DFT results

rhombohedral Cr4 Na3 O12 (R3) / r2SCAN+U / volume 13 Å^3/atom
elpasolite Cs$_{2}$NaScBr$_{6}$ / r2SCAN / volume 34 Å^3/atom
Li2CoO3 (Fdd2) / r2SCAN+U / volume 8 Å^3/atom
tetragonal Cu2 Ga2 Nd1 (I4/mmm) / r2SCAN / volume 18 Å^3/atom
tetragonal Pt1 Sn1 Y1 (I4$_{1}$md) / r2SCAN / volume 24 Å^3/atom
orthorhombic I1 Pr1 Se1 (Pnma) / PBE / volume 31 Å^3/atom
BaSe11O23 (Pm) / r2SCAN+rVV10 / volume 15 Å^3/atom
monoclinic Hg2 K2 Mn1 S4 (C2/c) / r2SCAN / volume 26 Å^3/atom
cubic Cl6 Ti1 Tl2 (Fm$\bar{3}$m) / r2SCAN+rVV10 / volume 25 Å^3/atom
triclinic B1 H10 O9 P1 (P1) / r2SCAN+rVV10 / volume 8 Å^3/atom
monoclinic As4 Ba2 Co1 Mn3 (C2/m) / r2SCAN / volume 23 Å^3/atom
rhombohedral Ac1 B1 N2 (R$\bar{3}$c) / r2SCAN+rVV10 / volume 14 Å^3/atom
cubic F6 Mg1 Sc1 Tl1 (F$\bar{4}$3m) / r2SCAN0 / volume 15 Å^3/atom
Na2Co2SnSe5 (C2) / BEEF-vdW / volume 28 Å^3/atom
KClO4 (Pnma) / r2SCAN+rVV10 / volume 14 Å^3/atom [experiment: volume 14.80 Å³/atom (120 K, diffraction)]
tetragonal Ir2 Sc1 Si2 (P4/nmm) / r2SCAN / volume 16 Å^3/atom
cubic Ca1 Cs1 F6 Lu1 (F$\bar{4}$3m) / r2SCAN / volume 19 Å^3/atom
hexagonal Ir1 Sb1 (P6$_{3}$/mmc) / r2SCAN / volume 20 Å^3/atom
orthorhombic Bi1 Hf2 O6 Rb1 (Pmm2) / HSEsol / volume 14 Å^3/atom
orthorhombic Cu1 Lu1 Sr1 Te3 (Cmcm) / r2SCAN / volume 29 Å^3/atom
monoclinic Cr1 Li2 O8 Ti3 (P2$_{1}$/c) / r2SCAN+U / volume 10 Å^3/atom
Y2GeI2 (R-3m) / r2SCAN+D4 / volume 33 Å^3/atom
hexagonal B2 Be1 Fe3 V3 (P$\bar{6}$2m) / PBE / volume 10 Å^3/atom
cubic Fe (iron) (Im$\bar{3}$m), NSP calculation / r2SCAN / volume 10 Å^3/atom [experiment: Fe (Im-3m): volume 11.73 Å³/atom (diffraction)]
rock-salt scandium monosulfide / r2SCAN+D4 / volume 17 Å^3/atom [experiment: volume 17.23 Å³/atom (diffraction)]
rhombohedral Hf1 Li2 O6 Te1 (R3) / r2SCAN / volume 11 Å^3/atom
orthorhombic Pt1 Sb1 Zr1 (Pnma) / r2SCAN / volume 20 Å^3/atom
hexagonal Cs3 Fe1 S3 (P6$_{3}$/m) / r2SCAN / volume 42 Å^3/atom
CeSi (Pnma) / r2SCAN / volume 24 Å^3/atom [experiment: volume 24.42 Å³/atom (diffraction)]
MoSBr (F-43m) / PBE / volume 21 Å^3/atom
monoclinic NaInCr$_{2}$O$_{8}$·2H$_{2}$O (C2/m) / r2SCAN / volume 11 Å^3/atom [experiment: volume 11.40 Å³/atom (293 K, diffraction)]
orthorhombic Lu1 Mn1 Rb1 Te3 (Cmcm) / r2SCAN+rVV10 / volume 33 Å^3/atom